Crystal  Space group  Case  Theory  Remark  Result  lab value
CoFe2Ni3Pt2  Pmmm  -2.25% uniaxial strain along [100]  DFT-LDA  -  calculated electronic band gap 0.0 eV  -
NbO6Pb2Y  C2/m  -  HSE  -  heat of formation -2.4 eV atom⁻¹  -
Pt2S4Se2W  P3m1  -  DFT-LDA  doubtful: it includes the strain energy of another functional's geometry  heat of formation -0.4 eV atom⁻¹  -
AgCl6LaRb2  Fm-3m  +0.75% biaxial strain in the (110) plane  PBEsol+D3  -  calculated min. direct gap 3.558 eV  -
C14H8Fe2N6O4S4  P-1  at 4 GPa  r2SCAN+D3(BJ)  -  mean atomic volume 11 A^3/atom  C14H8Fe2N6O4S4 (P-1) at ambient pressure: volume 12.81 Å³/atom (273 K, diffraction)
NbO4Sr2  I4/mmm  -  MACE-MPA-0 (machine-learned potential)  -  C44 41.12 GPa; polycrystalline Poisson's ratio ν (Hill average) 0.311; longitudinal wave velocity of the polycrystalline aggregate 5.947 km s⁻¹; speed of sound (shear waves, polycrystal) 3.115 km s⁻¹; Debye characteristic temperature from elastic data 420.6 K  -
GeInMg2Sr  I4mm  -  GGA-PBEsol  -  heat of formation -0.4 eV atom⁻¹  -
Al2Ga2N7Sc3  R3m  -  HSE  -  electron band mass 0.44 m_0  -
Co8TiY3  R3m  -  GGA-PBEsol  -  near-Fermi-level density of states (DOS, window half-width ≈ 0.4 eV) 1.272 states/eV per atom; spin polarization near the Fermi level -41.00 %; highest spin magnetic moment among all atomic sites 1.001 μ_B  -
La3Ni2N6  I4/mmm  -  HSEsol  not the ground state; doubtful  mean atomic volume 14 A^3/atom  -
Ni2O6TaV  R3  -  r2SCAN+rVV10  -  magnetic moment 0.2 Bohr magnetons per atom  -
FeNi5PdPt  P4/mmm  -  TM  -  mean atomic volume 12 A^3/atom  -